Simulation summary

Compound; Symmetry; experimental value; Method; V/N [A^3/atom]
monoclinic diiron boride; C2/m, No. 12; Fe2B (I4/mcm): volume = 9.24 Å³/atom (diffraction); HSE06 hybrid DFT; 9.7
orthorhombic TiNb2RuN2; Imm2, No. 44; -; HISS; 12.1